{"formula": "Au", "sg": "Fm-3m, #225", "experiment": "shear modulus = 27.5 GPa, Young's modulus = 78 GPa (fcc), C11 = 186 GPa (fcc, single crystal, 298 K), C12 = 169.7 GPa (single crystal, 0 K), C44 = 42 GPa (fcc, 298 K)", "xc": "EAM (force field)", "Voigt–Reuss–Hill shear modulus [GPa]": 27.53, "VRH Young's modulus [GPa]": 78.30, "elastic constant C11 [GPa]": 186.5, "elastic constant C12 [GPa]": 157.5, "elastic constant C44 [GPa]": 42.21, "maximum zone-centre phonon frequency ω_max of the modelled cell [cm^-1]": 121.1}
{"formula": "ordered InAs0.25P0.75", "sg": "P-43m, #215", "xc": "PET-OMat-S (machine-learned potential)", "Voigt–Reuss–Hill shear modulus [GPa]": 29.85, "VRH Young's modulus [GPa]": 75.84, "elastic constant C11 [GPa]": 81.14, "elastic constant C12 [GPa]": 42.07, "elastic constant C44 [GPa]": 39.65, "polycrystalline Poisson's ratio ν (Hill average)": 0.271}
{"formula": "Al2 O8 Sc2 Si1", "sg": "C2/m, #12", "xc": "SevenNet-0 (machine-learned potential)", "Voigt–Reuss–Hill shear modulus [GPa]": 66.36, "VRH Young's modulus [GPa]": 174.6, "maximum zone-centre phonon frequency ω_max of the modelled cell [cm^-1]": 775.6, "polycrystalline Poisson's ratio ν (Hill average)": 0.315, "aggregate compressional wave velocity V_P [km s⁻¹]": 8.175, "S-wave velocity of the polycrystalline material [km s⁻¹]": 4.247}
{"formula": "ordered BaSi0.5Ge1.5", "sg": "C222_1, #20", "xc": "PET-OMat-S (machine-learned potential)", "Voigt–Reuss–Hill shear modulus [GPa]": 19.49, "VRH Young's modulus [GPa]": 50.09, "maximum zone-centre phonon frequency ω_max of the modelled cell [cm^-1]": 311.4, "E_mix (ref. BaGe2 and BaSi2, both I41/amd) [meV/atom]": 1.967}
{"formula": "CoPtSi4", "sg": "R-3m", "xc": "MACE-MPA-0 (machine-learned potential)", "Voigt–Reuss–Hill shear modulus [GPa]": 42.99, "VRH Young's modulus [GPa]": 118.6, "elastic constant C11 [GPa]": 215.8, "elastic constant C12 [GPa]": 121.8, "elastic constant C13 [GPa]": 141.6, "elastic constant C33 [GPa]": 246.7}
{"formula": "As1 In3 P1 Sb1", "sg": "Cm, #8", "xc": "PBEsol", "Voigt–Reuss–Hill shear modulus [GPa]": 26.17, "VRH Young's modulus [GPa]": 67.76, "polycrystalline Poisson's ratio ν (Hill average)": 0.294, "empirical Vickers hardness estimate [GPa]": 3.952, "aggregate compressional wave velocity V_P [km s⁻¹]": 4.055, "S-wave velocity of the polycrystalline material [km s⁻¹]": 2.189}
{"formula": "Cu3In2AlO6", "sg": "C2/m", "xc": "MACE-MPA-0+D3(BJ) (machine-learned potential)", "Voigt–Reuss–Hill shear modulus [GPa]": 44.16, "VRH Young's modulus [GPa]": 119.6, "polycrystalline Poisson's ratio ν (Hill average)": 0.354, "aggregate compressional wave velocity V_P [km s⁻¹]": 5.731, "S-wave velocity of the polycrystalline material [km s⁻¹]": 2.726, "elastic Debye temperature θ_D [K]": 391.8}
{"formula": "Mo2AsP", "sg": "Pmn21", "xc": "SevenNet-0 (machine-learned potential)", "Voigt–Reuss–Hill shear modulus [GPa]": 46.35, "VRH Young's modulus [GPa]": 127.7, "polycrystalline Poisson's ratio ν (Hill average)": 0.378, "aggregate compressional wave velocity V_P [km s⁻¹]": 5.505, "S-wave velocity of the polycrystalline material [km s⁻¹]": 2.439, "elastic Debye temperature θ_D [K]": 326.1}
{"formula": "Al4 Ga1 In1 N6", "sg": "Cm, #8", "xc": "PET-OMat-S (machine-learned potential)", "Voigt–Reuss–Hill shear modulus [GPa]": 102.8, "VRH Young's modulus [GPa]": 257.4, "maximum zone-centre phonon frequency ω_max of the modelled cell [cm^-1]": 787.0, "E_mix (ref. GaAl2N3 and InAl2N3, both Cm) [meV/atom]": 0.917}
{"formula": "AlGa3H12", "sg": "R-3m", "xc": "PET-OMat-S (machine-learned potential)", "Voigt–Reuss–Hill shear modulus [GPa]": 27.16, "VRH Young's modulus [GPa]": 61.78, "maximum zone-centre phonon frequency ω_max of the modelled cell [cm^-1]": 1725, "E_mix (ref. AlH3 and GaH3, both Fd-3m) [meV/atom]": 10.85}
{"formula": "Mo2 Ta1 W1", "sg": "Fm-3m, #225", "xc": "EAM (force field)", "Voigt–Reuss–Hill shear modulus [GPa]": 112.1, "VRH Young's modulus [GPa]": 293.0, "elastic constant C11 [GPa]": 396.6, "elastic constant C12 [GPa]": 182.3, "elastic constant C44 [GPa]": 115.5}
{"formula": "WNbGeSi3", "sg": "Pm", "xc": "PET-MAD-S 1.6 (machine-learned potential)", "Voigt–Reuss–Hill shear modulus [GPa]": 155.9, "VRH Young's modulus [GPa]": 359.2, "maximum zone-centre phonon frequency ω_max of the modelled cell [cm^-1]": 402.2}
{"formula": "Al1 Ga3 In2 P6", "sg": "Cm, #8", "xc": "GFN1-xTB (tight binding)", "Voigt–Reuss–Hill shear modulus [GPa]": 34.63, "VRH Young's modulus [GPa]": 89.36, "maximum zone-centre phonon frequency ω_max of the modelled cell [cm^-1]": 380.1}
{"formula": "ordered SnSe0.2Te0.8", "sg": "R-3m, #166", "xc": "PET-OMat-S (machine-learned potential)", "Voigt–Reuss–Hill shear modulus [GPa]": 20.40, "VRH Young's modulus [GPa]": 52.41, "elastic constant C11 [GPa]": 67.15, "elastic constant C12 [GPa]": 21.30, "elastic constant C13 [GPa]": 33.72, "elastic constant C33 [GPa]": 52.81}
{"formula": "Mg1 O3 Si1", "sg": "C2/m, #12", "experiment": "Mg1 O3 Si1 (Pbca): Poisson's ratio = 0.215 (295 K, Voigt-Reuss-Hill average of measured elastic constants), Debye temperature = 732 K (single crystal, from elastic constants, mean sound speed from measured single-crystal elastic constants); Mg1 O3 Si1 (bridgmanite, Pnma): longitudinal speed of sound = 10.94 km/s; Mg1 O3 Si1 (perovskite, Pnma): shear modulus = 184 GPa (isotropic aggregate value), transverse speed of sound = 6.58 km/s (298 K); Mg1 O3 Si1 (phase not stated): Young's modulus = 90 GPa (ceramic)", "xc": "rigid-ion Morse (force field)", "Voigt–Reuss–Hill shear modulus [GPa]": 81.19, "VRH Young's modulus [GPa]": 205.2, "polycrystalline Poisson's ratio ν (Hill average)": 0.264, "aggregate compressional wave velocity V_P [km s⁻¹]": 8.777, "S-wave velocity of the polycrystalline material [km s⁻¹]": 4.972, "elastic Debye temperature θ_D [K]": 760.2}
{"formula": "ordered Sc0.125In0.125Al0.75N", "sg": "Cm, #8", "xc": "PET-MAD-S 1.6 (machine-learned potential)", "Voigt–Reuss–Hill shear modulus [GPa]": 92.58, "VRH Young's modulus [GPa]": 236.7, "maximum zone-centre phonon frequency ω_max of the modelled cell [cm^-1]": 821.9, "E_mix (ref. InAl3N4 and ScAl3N4, both P3m1) [meV/atom]": 0.735}